Computed values

Within r²SCAN, kesterite SnZnCuAgSe₄ is found to have a lowest ω_opt(Γ) (< 0 if imaginary) of 41.15 1/cm.
AlB2-type ZrB2 in P6/mmm (-2.4% uniaxial strain along [1-100]) was studied in PBEsol, where its atomic volume equals 10 A^3/atom. In experiments on unstrained ZrB2 (P6/mmm), the volume is 10.18 Å³/atom (diffraction).
HgBaKAs in F-43m, no. 216 was studied in HSE06, where its calculated bandgap equals 1.1 eV.
Within PBEsol, CaSiP₂O₈ in C2/m, no. 12 (remark: without LO-TO splitting) is found to have an ω_max(Γ) of 1208 1/cm.
MoHfS₃Te in P3m1, no. 156 (under 4 GPa) was studied in SCAN+rVV10, where its electronic density of states near the Fermi level (within about 0.2 eV) equals 0.655 states/eV per atom.
Within r²SCAN, Mg₃Hg₃Se₅Te in P3m1, no. 156 is found to have a lowest ω_opt(Γ) (< 0 if imaginary) of 16.25 1/cm.
ZrSi₂CGe₂ in Imm2, no. 44 (-3% (100) biaxial strain) was studied in r²SCAN (remark: doubtful), where its energy difference ΔE with respect to the unstrained lattice equals 15.16 meV per atom.
Within r²SCAN, GaTl₂In₃Pd₆ in Cmmm, no. 65 is found to have an atomic volume of 18 A^3/atom.